Calculated properties

MnCoPt3Pd3 in P-4m2 by PBE → E_form -0.1 eV per atom
PbSnO3 in P4mm by r²SCAN → E_form -1.6 eV per atom
cubic BaTiO3 in Pm-3m, +1% uniaxial strain along [110] by PBEsol (remark: without LO-TO splitting) → highest Γ-point phonon frequency 466 cm-1; vs measured: unstrained BaTiO3 (tetragonal perovskite, P4mm): highest zone-centre phonon = 520 cm⁻¹ (powder, 300 K, Raman spectroscopy)
Hf2S6Zr in #164, -0.75% uniaxial strain along [1-100] by PBE+D3(BJ) → static k value 33
Ag3AuCu2Sn2 in #6, +3% biaxial strain in the (010) plane by PW91 → calculated electronic band gap 0.0 eV
WMoSe2Te2 in Imm2, +3% uniaxial strain along [001], other dimensions held by PBE+D3(BJ) → electron effective mass m* 0.58 m₀
InGaScSb3 in I4mm by MACE-MPA-0 (machine-learned potential) → bulk elastic modulus 45 GPa
Ge2SSe3Sn2 in #6, -2% biaxial strain in the (001) plane by rev-vdW-DF2 → E_strain 5.930 meV per atom, average in-plane stress (tensile positive) -1.906 GPa
InGaAl2P4 in Pm, +1.5% uniaxial strain along [010] by GLLB-SC → electron effective mass m* 0.31 m₀
ruthenium tetroxide in #15, +1.5% biaxial strain in the (100) plane by HSEsol → calculated direct band gap 3.595 eV
CoTi in #166 by PBEsol → density 6.842 g/cm³, mean NN distance 2.477 angstrom, cell parameter a 2.838 angstrom, lattice parameter c 11.15 angstrom, minimum distance from Co to any other atom 2.477 angstrom
cubic perovskite SrNbO3 in Pm-3m, +1.2% biaxial strain in the (001) plane by AM05 (remark: doubtful: the k-mesh, or the interpolation on it, may be too coarse) → Fermi-level density of states 0.255 states/eV per atom
fluorite-type erbium dihydride by r²SCAN (remark: doubtful) → near-Fermi-level density of states (DOS, window half-width ≈ 0.2 eV) 2.188 states/eV per atom
Co3Fe2Ni3 in #47, +4.5% biaxial strain in the (001) plane by PBEsol (remark: doubtful) → E_strain 24.63 meV per atom
trirutile zinc tantalate by WC (remark: doubtful: it includes the strain energy of another functional's geometry) → E_form -2.6 eV per atom
gallium telluride, atomically thin sheet, +3% uniaxial strain in its plane, at right angles to a shortest lattice vector by r²SCAN → ionization energy 5.5 eV